Simulation summary

When Mg2SnS4 in I-42m is calculated with PET-MAD-S 1.6+D3(BJ) (machine-learned potential), the V/N is 24.7 Å³ per atom. We ran DFT-LDA on RhNi₆Au in P4/mmm and found that its DOS near EF (about ±0.2 eV) is 1.567 states/eV per atom, its spin polarization near EF is -50.00 % and its largest single-site spin moment (m_max) is 0.722 Bohr magnetons. We ran rev-vdW-DF2 on PtBi2 in C2/m and found that its V/N is 26.7 Å³ per atom. In the lab, PtBi2 (Pa-3) shows a volume of 25.08 Å³/atom (diffraction). When In₅C₃N in P6₃mc (under biaxial strain of +0.75% in the (101̄0) plane) is calculated with DFT (r2SCAN), the V/N is 16.9 Å³ per atom. We ran SCAN+rVV10 on magnesium tetraboride (MgB₄) in Pnma and found that its effective mass of electrons is 0.45 mₑ. When HgMg7S6Se2 in P3m1 is calculated with DFT (PBEsol), the hole conductivity effective mass (directional harmonic mean) is 0.476 mₑ. We ran rVV10 on C7H5Br2NO2 in P-1 (remark: doubtful) and found that its effective mass of electrons is 5.50 mₑ. We ran DFT (PBEsol) on W2Ir3Co3 in P-6m2 and found that its enthalpy of formation is -0.23 eV per atom. When MgY₂SiO₆ in R3̄ is calculated with RPA@r²SCAN, the enthalpy of formation is -3.48 eV per atom. We ran DFT (PBEsol) on Rb₂SbSeCl₅ in I4mm and found that its enthalpy of formation is -1.19 eV per atom. We ran DFT-LDA on Pb₃O₂Br₂ in C2/m (remark: doubtful: it includes the strain energy of another functional's geometry) and found that its enthalpy of formation is -1.16 eV per atom. Experiment gives Pb3O2Br2 (Pnma) a formation enthalpy of -738.06 kJ/mol. When GeSi₅N₈ in I4̄ is calculated with DD-RSH-CAM, the theoretical bandgap energy is 6.05 eV. When LiGaTe2 in I4/mcm is calculated with PET-MAD-S 1.6 (machine-learned potential) (remark: without LO-TO splitting), the top zone-centre optical mode is 235 1/cm. When LiGaTe2 (I-42d) is measured, the highest zone-centre phonon is 340 cm⁻¹ (Raman and infrared spectra). We ran DD-RSH-CAM on C3H5NSe2 in P-1 (on the lattice of C3H5NS2) and found that its theoretical bandgap energy is 4.04 eV. When H₃Te₂ in P1 is calculated with rev-vdW-DF2, the enthalpy of formation is 0.25 eV per atom. When In₃P₂As in I4̄m2 is calculated with rSCAN, the theoretical bandgap energy is 0.65 eV.